Simulation summary

At the optB88-vdW level, half-Heusler ZrPdSn (+2% biaxial strain in the (111) plane, other dimensions held) shows a computed E$_g$ of 0.34 eV. At the HSEsol level, Zr$_2$FeGe [P2$_1$/m, No. 11] (remark: doubtful: it relaxed to a cell whose proportions differ from the given one's by over 8%) shows a computed E$_g$ of 0.00 eV. At the r2SCAN level, Mg3HgS4 [P-43m] shows a computed E$_g$ of 2.39 eV. At the HSE06 level, Sr$_2$TlTaO$_6$ [Fm-3m, No. 225] shows a computed E$_g$ of 4.49 eV. At the PBEsol level, ZrHfPt [P4/nmm, No. 129] (on the lattice of ZrTiPt) shows a computed E$_g$ of 0.00 eV. According to HSE06, Zn$_3$SSe$_2$ [P3m1, No. 156] has a computed E$_g$ of 2.46 eV. Measurements on unstrained OsSbS (P21/c) find a band gap of 1.2 eV (thermal gap, from data above 700 K, resistivity vs temperature). At the mTASK level, OsSbS [P2$_1$/c, No. 14] (on the lattice of FeSbS) shows a computed E$_g$ of 1.69 eV. At the HISS level, Sc$_6$CoNi$_3$Zn$_2$ [I4mm, No. 107] shows a computed E$_g$ of 0.00 eV. According to HISS, MoSi$_5$Ge$_6$ [P3m1, No. 156] has a computed E$_g$ of 0.00 eV. According to HSE06, CsBrF$_2$ [P6$_3$/mmc, No. 194] has a computed E$_g$ of 4.91 eV. According to PBEsol, Pd$_3$MgCu$_2$ [P-3m1, No. 164] (on the lattice of Pd3AgCu2) has a computed E$_g$ of 0.00 eV. According to PBEsol, CaMgAu2Si [I-4m2] (on the lattice of CaMgAu2Al) has a computed E$_g$ of 0.00 eV. According to HISS, Ba$_2$Cd$_2$Au$_4$LiZn [C222, No. 21] has a computed E$_g$ of 0.00 eV. According to rVV10, CuAlCOCl$_4$ [P-1, No. 2] (+1% uniaxial strain along [100], other dimensions held) has a computed E$_g$ of 3.53 eV. According to HSE06, Ga$_2$AlBAs$_4$ [P3m1, No. 156] (on the lattice of Ga2AlBP4) has a computed E$_g$ of 0.91 eV. In the lab, Ca3GeO (Imma) shows a band gap of 0.8 eV (powder, diffuse reflectance). At the r2SCAN level, Ca$_3$GeO [Imma, No. 74] shows a computed E$_g$ of 0.38 eV.